| Formula | Space group | System | Method | Result | observed |
|---|---|---|---|---|---|
| 6H-cadmium iodide | #164 | (0001) biaxial strain, ε = +3% | PBE+D3(BJ) | volume per atom 36.8 Å^3/atom | unstrained CdI2 (P3m1): volume 35.47 Å³/atom (diffraction) |
| Ga₅AlN₆ | #156 | (0001) biaxial strain, ε = +2.4% | LDA | calculated E_g^dir 2.042 eV | - |
| WMoSe₄ | #59 | under uniaxial strain of -4.5% in the [001] direction | PBE+D3(BJ) | volume per atom 19.2 Å^3/atom | - |
| Pb₃Zr₂TiO₉ | #6 | (001) biaxial strain, ε = +2% | r2SCAN+rVV10 | calculated bandgap 2.73 eV | - |
| matlockite-type BaFI | P4/nmm | +0.8% uniaxial strain along [100] | PBEsol | volume per atom 27.8 Å^3/atom | unstrained BaFI (P4/nmm): volume 28.74 Å³/atom (diffraction) |
| Ta₂WMoC₄ | #38 | (010) biaxial strain, ε = +3% | PBEsol | calculated bandgap 0.00 eV | - |
| BiAlN₂ | #123 | - | PBEsol | volume per atom 13.3 Å^3/atom | - |
| TaNb2VO10 | Pm | +2.4% uniaxial strain along [010] | PBE | volume per atom 13.9 Å^3/atom | - |